BEEF-vdW run on tetragonal Ge2NpRh2 (space group I4/mmm) (remark: doubtful: the cell isn't fully relaxed) finished: ΔE_f = -0.59 eV per atom
PET-OMAD-S (machine-learned potential) run on trigonal AlAsIn2P2 (space group P3m1) finished: Voigt–Reuss–Hill shear modulus = 30.47 GPa, Hill-averaged Young's modulus = 79.12 GPa, second-order elastic constant C11 = 111.7 GPa, second-order elastic constant C12 = 44.98 GPa, second-order elastic constant C13 = 37.59 GPa, second-order elastic constant C33 = 125.4 GPa
r2SCAN run on tetragonal FeNTi (space group P4/nmm) finished: average volume per atom = 10.5 Å³ per atom
r2SCAN run on monoclinic Li2Na2O2S2Zr (space group C2/m) finished: average electron effective mass = 1.64 m_0
OFR2 run on V2PtPdGa2 (space group P-6m2) (remark: not the ground state; doubtful) finished: average volume per atom = 14.1 Å³ per atom
MS2 run on rhombohedral O12Sb6Te (space group R-3) finished: average volume per atom = 16.4 Å³ per atom
PBEsol run on RbYbS2 (space group P63/mmc) (remark: 4f levels left out) finished: direction-averaged hole mass m_h (harmonic mean) = 0.608 m_0, Voigt–Reuss–Hill shear modulus = 30.30 GPa, Hill-averaged Young's modulus = 75.33 GPa, second-order elastic constant C11 = 91.59 GPa, second-order elastic constant C12 = 29.98 GPa
r2SCAN run on tetragonal Cu8GeSn (space group P422), uniaxial [110] strain of +0.5% finished: average DOS within approximately ±0.2 eV of the Fermi level = 0.235 states/eV per atom, strain energy E_s = 0.080 meV per atom, uniaxial tensile stress (negative in compression) = 0.543 GPa
LDA run on 4Hb-S2Ta, biaxially strained by +0.5% in the (0001) plane finished: average DOS within approximately ±0.4 eV of the Fermi level = 0.533 states/eV per atom
r2SCAN run on SnSi3C2Ge2 (space group Cm), at 6 GPa finished: average volume per atom = 15.2 Å³ per atom
PBEsol run on tetragonal IrPd2 (space group I4/mmm), external pressure of 8 GPa finished: average DOS within approximately ±0.2 eV of the Fermi level = 1.698 states/eV per atom, ⟨v_F⟩ = 3.365 10⁵ m/s
r2SCAN run on CaMgV4O10 (space group Amm2) finished: magnetization M = 0.25 μB/atom
LDA run on 1T-Gd2CCl2 (space group P-3m1) finished: magnetization M = 2.80 μB/atom
PBEsol run on monoclinic AuCrS2 (space group P2/c) (remark: not the ground state) finished: Debye characteristic temperature from elastic data = 275.0 K
r2SCAN run on rhombohedral Au4B (space group R-3m), biaxially strained by -2.4% in the (0001) plane (remark: doubtful) finished: lattice parameter c = 15.87 Å
r2SCAN run on CuAu-ordered CuInS2 (space group P-4m2), +1.6% biaxial strain in the (001) plane, other dimensions held finished: strain energy E_s = 4.871 meV per atom, direction-averaged in-plane stress σ_ip (positive for tension) = 2.425 GPa
v2-sregTM run on hexagonal CoGeMn (space group P63/mmc) finished: average DOS within approximately ±0.2 eV of the Fermi level = 0.686 states/eV per atom, spin polarization P close to the Fermi level = -8.43 %, highest spin moment of any atom = 2.692 μB [observed: ordered moment = 2.4 μB (hexagonal Ni2In-type, for Mn, NMR)]
PBEsol run on tetragonal Co5Ga2Mn (space group I4/mmm) finished: magnetization M = 1.11 μB/atom
PBEsol run on trigonal CaGe2ScZn2 (space group P-3m1) finished: average DOS within approximately ±0.2 eV of the Fermi level = 0.364 states/eV per atom
LDA run on rhombohedral Te2V (space group R3m), external pressure of 0.5 GPa finished: magnetization M = 0.25 μB/atom
HISS run on Hf5Mo4 (space group P-3m1) finished: calculated band gap = 0.00 eV
PBEsol run on B2 SrTe, external pressure of 3 GPa finished: absorption edge at α = 10 μm⁻¹ = 1.625 eV, reflectance R at λ = 589 nm = 30.12 %, n(589 nm) = 3.234, optical constant k at λ = 589 nm = 0.765, n(193 nm) = 1.646, optical constant k at λ = 193 nm = 2.349 [observed: SrTe (Fm-3m) at ambient pressure: refractive index = 2.408 (at 589 nm)]
rVV10 run on C6H18Si2S (space group C2/c) (remark: doubtful) finished: direction-averaged hole mass m_h (harmonic mean) = 5.510 m_0
r2SCAN run on orthorhombic AsRh (space group Pnma), uniaxial [001] strain of +0.8% finished: average DOS within approximately ±0.2 eV of the Fermi level = 0.438 states/eV per atom, strain energy E_s = 0.444 meV per atom, uniaxial tensile stress (negative in compression) = 1.182 GPa
PBEsol run on hexagonal Mn3N (space group P6322), biaxially strained by +1.6% in the (10-10) plane (remark: doubtful) finished: average volume per atom = 9.6 Å³ per atom
HSE12s run on Fe7Ni (space group I4/mmm) finished: calculated band gap = 0.00 eV
HSE06 run on tetragonal AsBiO4 (space group I41/amd), keeping the BiTaO4 lattice (remark: doubtful: two programs disagree under PBEsol) finished: avg. NN distance at the As site (4 neighbors) = 1.721 Å
MS-PBEl run on orthorhombic B2CaO4 (space group Cccm) finished: average electron effective mass = 1.07 m_0
PET-OMat-S (machine-learned potential) run on rhombohedral Be2Mg3Se2Te3 (space group R3m) finished: ΔE_f = -0.71 eV per atom
RPA@r2SCAN run on LiNbO3 (space group R3m) finished: ΔE_f = -2.60 eV per atom [observed: LiNbO3 (R3c): formation enthalpy = -1338 kJ/mol]
PBEsol run on Pd4InSn2Sb (space group I4/mmm) finished: average volume per atom = 20.2 Å³ per atom
SevenNet-l3i5 (machine-learned potential) run on tetragonal GdP2Pd2 (space group I4/mmm) finished: average volume per atom = 16.9 Å³ per atom